Calculated properties

monoclinic BaBiBS4 (#12) / r2SCAN+rVV10 / volume per atom 25 Å³ per atom [expt.: volume 24.76 Å³/atom (293 K, diffraction)]
24R-SiC(11-20) surface / r2SCAN+rVV10 / CBM depth below vacuum (semi-local functional) 4.12 eV / semi-local DFT ionization potential (IP) 6.18 eV [expt.: SiC (6H, P63mc): electron affinity 3.7 eV (300 K); SiC (phase not stated): ionisation energy 6.46 eV (p-type; sum of electron affinity and band gap)]
L12 FePd3 / DFT-r2SCAN / E_f -0.2 eV per atom [expt.: formation enthalpy -63.99 kJ/mol (high-temperature direct synthesis calorimetry)]
triclinic Cu-Ag compound Cu31Ag9 (#1) / DFT-r2SCAN / theoretical E_gap 0.0 eV
MnPtSb (F-43m) / DFT-r2SCAN / E_f -0.6 eV per atom
orthorhombic Ba-Zn compound Ba5Zn6 (#65) / r2SCAN+rVV10 / volume per atom 32 Å³ per atom
monoclinic strontium silver zirconium sulfide Sr2Ag2ZrS5 (#12) / DFT-r2SCAN / modulus of elasticity in shear 31 GPa / Young's modulus of elasticity 80 GPa
orthorhombic Sr-Ag-Sn compound Sr3Ag4Sn4 (#71) / r2SCAN+rVV10 / volume per atom 27 Å³ per atom
InAsSe (Pnma), neutral Se vacancy / DFT-r2SCAN / vacancy-induced change in total magnetic moment 0.00 Bohr magnetons
tetragonal Zr-Au-In compound Zr4AuIn3(110) surface (#123) / DFT-r2SCAN / vacuum work function 3.9 eV
rhombohedral lithium calcium osmium oxide LiCa3OsO6(11-20) surface (#167) / DFT-r2SCAN / E_vac − E_VBM 3.1 eV
AgHg2GaS4 (I-42m), interstitial Cl / a hydrogen-like model (on r2SCAN's band mass) (remark: a hydrogen-like estimate) / donor ionisation energy (E_C − E_D) 0.01 eV / depth of the deepest CTL from the closest band edge 0.01 eV
monoclinic Ga2AlAsTe3 (#8) / r2SCAN+rVV10 / volume per atom 29 Å³ per atom
orthorhombic Y2MnSbO7 (#74), ion: O, by: vacancy, directions: 3 / a search for hops corrected in HSE06 (with a learned potential, which alone relaxed some or all structures) (remark: here with no correction for the supercell's size) / O vacancy migration barrier for 3D diffusion (HSE06) 1.57 eV
monoclinic La24Ga7SbO48 (#8) / DFT-PBEsol / crystallographic density D_x 6.26 g/cm³ / energy relative to the most stable decomposition products 14 meV atom⁻¹
tetragonal Ag2MgSiS4 (#121), neutral point defect V(S), S-rich / HSE06+D3 / E_form 2.8 eV
tetragonal B2CS (#122) / r2SCAN+rVV10 / theoretical smallest direct band-gap energy E_g,dir 1.58 eV
monoclinic Rb2CN2 (#12) / DFT-r2SCAN / theoretical E_gap 3.5 eV
Rh3ZnAl2 (P4/mmm), (001) surface / the study of adsorption in HSE06 (starting from r2SCAN's structures) / ΔE_H* (HSE06) -0.60 eV / adsorption energy E_ads of CO calculated with the HSE06 hybrid functional -2.106 eV / atomic hydrogen adsorption energy minus CO adsorption energy with the HSE06 hybrid functional 1.50 eV
Sr32V7WN32 (P1) / DFT-r2SCAN / bulk modulus B 69 GPa
tetragonal Rb2SeCl4 (#139) / DFT-r2SCAN / modulus of elasticity in shear 7 GPa / Young's modulus of elasticity 18 GPa
cubic strontium tantalum oxide SrTa2O6 (#200) / r2SCAN+rVV10 / volume per atom 14 Å³ per atom [expt.: SrTa2O6 (Pnma): volume 13.12 Å³/atom (diffraction)]
tetragonal copper zinc oxide Cu2ZnO4(001) surface (#141) / r2SCAN+U+rVV10 / surface energy σ 1.1 J/m2
monoclinic strontium antimonide SrSb2 (#12) / r2SCAN, for its lowest face / surface energy γ 0.25 J/m2 / work function 3.78 eV
chalcopyrite ZnSiP2 (#122) / DFT-r2SCAN / hydrogenic acceptor binding energy 39.9 meV / hydrogenic donor ionization energy E_D 45.3 meV / effective Bohr radius of a hydrogenic donor 13.8 Å / static dielectric constant for point-charge screening 11.2
orthorhombic Ag-Bi compound AgBi3 (#63) / rev-vdW-DF2 / E_f 0.1 eV per atom
ZrCuSiAs-type LaMnAsO / r2SCANh / E_f -2.2 eV per atom
TbAgAs2 (Pnma) / r2SCAN+rVV10 / volume per atom 20 Å³ per atom
rhombohedral strontium cobalt oxide Sr4CoO6 (#167) / r2SCAN+rVV10 / crystallographic density D_x 5.47 g/cm³ / cohesive energy E_c 5.28 eV per atom
orthorhombic lanthanum germanide La3Ge5(135) surface (#43) / DFT-r2SCAN / surface energy σ 0.8 J/m2
orthorhombic samarium indium sulfide SmInS3 (#26) / DFT-r2SCAN / crystallographic density D_x 5.14 g/cm³ / energy relative to the most stable decomposition products 19 meV atom⁻¹ [expt.: SmInS3 (orthorhombic, Pbam): density 5.04 g/cm³ (X-ray density)]
tetragonal Zr-Cu-In compound Zr2Cu2In (#136) / DFT-r2SCAN / E_f -0.3 eV per atom